First-principles data

Compound  Space group  System  lab value  Method  Remark  Result
Si4C3Ge  Pm  +1% biaxial strain in the (001) plane  -  PET-MAD-S 1.6 (machine-learned potential)  -  volume per atom 12.7 A^3/atom
SrAl2HfO6  Imm2  -4.5% uniaxial strain along [100], other dimensions held  -  PBE  -  strain energy per atom 21.93 meV atom⁻¹; uniaxial stress σ (positive in tension) -15.11 GPa
Al2CuSn  C2/m, No. 12  at a pressure of 0.5 GPa  -  PBEsol  -  a-axis lattice constant 5.425 Å; unit-cell parameter b 3.160 Å; length of lattice vector c 9.077 Å; ρ_calc 5.550 g/cc; mean nearest-neighbor separation 2.612 Å; average distance from the Al site to its 3 nearest neighbors 2.504 Å
Ga2NP  P3m1  -  -  SevenNet-0 (machine-learned potential)  -  ΔH_f -0.14 eV/atom
Ag2Te  F-43m, No. 216  at a pressure of 2 GPa  Ag2Te (P21/c) at ambient pressure: volume 22.58 Å³/atom (295 K, diffraction)  r²SCAN  -  volume per atom 23.3 A^3/atom
Ba2SrSn3O9  Cmmm, No. 65  -  -  MACE-MPA-0 (machine-learned potential)  without LO-TO splitting  top zone-centre optical mode 695 cm⁻¹
ceria (CeO2)  -  (111) plane strained biaxially by -1%  -  PBEsol  doubtful  average electron effective mass 3.22 m₀
CoAuAl3  P3m1, No. 156  -1% uniaxial deformation along [0001]  -  PBE  -  DOS within ~0.2 eV of E_F 0.234 states/eV per atom
PbZrO3  P4mm, No. 99  (100) plane strained biaxially by +3.6%  -  PBEsol  doubtful  orientationally averaged effective hole mass (harmonic average) 0.568 m₀
SnPbZr2O6  Pmm2, No. 25  -  -  MACE-MPA-0 (machine-learned potential)  -  lowest ω_opt(Γ) (< 0 if imaginary) -79.62 cm⁻¹
CdSnS2  P4mm, No. 99  -  -  rev-vdW-DF2  -  volume per atom 24.2 A^3/atom
Heusler LiIrGa2  -  -  -  LDA  -  ΔH_f -0.54 eV/atom
ZnSiSb2  P4/mmm  on the lattice of ZnSiBi2  -  r²SCAN  doubtful  mean Fermi velocity ⟨v_F⟩ 9.328 10⁵ m/s
NaBr  Fm-3m, No. 225  fixed AgBr cell  unstrained NaBr (NaCl structure, Fm-3m): band gap 7.5 eV  PBE+D3(BJ)  -  calculated E_g (direct) 4.556 eV
MoFeSn  P63/mmc, No. 194  (0001) plane strained biaxially by -2%  -  SCAN  -  net magnetic moment μ 0.00 Bohr magnetons per atom
TiV2RuO6  R3, No. 146  -  -  r²SCAN  -  volume per atom 10.2 A^3/atom